Computed values

HSE run on AgIn₄(100) surface (I4/m), 3.4-Å-thick slab (remark: doubtful: it includes the strain energy of another functional's geometry) finished: surface energy = 0.52 J/m2
GGA-PBEsol run on Bi₂STeI₂, nanosheet (remark: doubtful) finished: ionization potential = 6.08 eV
HSE run on alpha-La₂W₂O₉, Ta-on-La substitution (TaLa) (site 1 of 2), 1 out of 4 finished: calculated widest gap near the Fermi level = 3.954 eV, calculated gap between filled and empty levels = 0.611 eV
r²SCAN run on ordered PbSe₀.₅Te₀.₅ (Pm), As-on-Te substitution (AsTe) (site 2 of 3), 1 out of 6 (remark: doubtful) finished: substitution energy = 1.23 eV
PBEsol+SOC run on Ba₂SnTeS₆ (Pmn2₁) finished: electron effective mass = 0.68 m_e
GGA-PBEsol run on W₂MoN₃ (P-6m2) finished: lattice constant a = 2.849 Å, lattice constant c = 8.591 Å
AM05 run on SrPd6In6 (C2/m), neutral Pd interstitial, 26-atom cell, from the pure elements (remark: doubtful: it includes the strain energy of another functional's geometry) finished: formation energy = 0.70 eV
GFN1-xTB (tight binding) run on 1T-NbS2 (P-3m1) (remark: doubtful: it relaxed to a cell whose proportions differ from the given one's by over 8%) finished: volume = 15.3 Å³/atom
HSE12s run on HfNb₂MoC₄ (C2/m) finished: calculated band gap = 0.00 eV
DFT-LDA run on vanadium(V) oxyfluoride (VOF₃) (P2₁/c) finished: calculated smallest direct gap = 3.326 eV
HSE run on NaBa₂Ni₃O₆ (Fmmm), neutral Ba vacancy (VBa) (8-fold site), 24-site supercell finished: net spin moment of the cell = 4 μB
r²SCAN run on ZnMoF₆ (C2/m) (remark: doubtful) finished: hole mass (harmonic mean over directions) = 6.344 m_e
r²SCAN run on CaRh₂Si₂ (I4/mmm) finished: lattice constant a = 4.074 Å, lattice constant c = 10.00 Å, density = 6.040 g/cm³, mean distance to the nearest neighbour = 2.532 Å, shortest distance between two atoms = 2.377 Å [experimental value: a = 4.069, c = 9.984 Å (293 K, powder XRD)]
BLYP run on ditungsten boride (W₂B) (I4/mcm) finished: density of states within about 0.4 eV of the Fermi level = 0.575 states/eV per atom
HSE run on SrCa2Zn2 (C2/m), Ba substituting for Sr, 1 in 5 finished: density of states within about 0.4 eV of the Fermi level = 0.698 states/eV per atom
PET-OMat-S (machine-learned potential) run on Ti2NbWCu2 (P4mm) finished: shear modulus (Hill average) = 55.84 GPa, Young's modulus (Hill average) = 149.4 GPa, energy of mixing from TiWCu and TiNbCu in the P4/nmm structure = 4.208 meV/atom, Poisson's ratio (Hill average) = 0.338, longitudinal speed of sound in a polycrystal = 5.020 km/s, transverse speed of sound in a polycrystal = 2.483 km/s
GGA-PBEsol run on VTe₄, nanosheet (remark: doubtful: the moment doesn't fit the electron count, so bands are partly filled on this k-mesh) finished: calculated gap between filled and empty levels = 0.000 eV
PET-OMat-S (machine-learned potential) run on InAuCuBi (P3m1), neutral In vacancy, 36-atom cell, from the pure elements finished: formation energy = 1.10 eV
PET-MAD-S 1.6 (machine-learned potential) run on Ba₂RhPdGa (P4/nmm) finished: elastic constant C44 = 12.67 GPa, Poisson's ratio (Hill average) = 0.271, longitudinal speed of sound in a polycrystal = 3.056 km/s, transverse speed of sound in a polycrystal = 1.712 km/s, elastic Debye temperature = 183.6 K
GGA-PBEsol run on PbCd₂Se₃ (C2/c) finished: formation energy = -0.49 eV/atom
r²SCAN run on SrPdPt₂O₆ (Cmmm), Cu-on-Pd substitution (CuPd), 1 out of 4 finished: substitution energy = -0.03 eV
HSE run on In3AlAs2Sb2 (Pmm2), neutral In-on-Sb antisite (next to 4 In), 32-atom cell (remark: doubtful) finished: net spin moment of the cell = 0.000 μB
DFT-LDA run on TiSn₃S₇Te (P3m1) finished: density of states within about 0.4 eV of the Fermi level = 0.319 states/eV per atom
r²SCAN run on SrOs2O6 (P-31m), (10-11) surface, 13.6 Å film finished: surface energy = 0.75 J/m2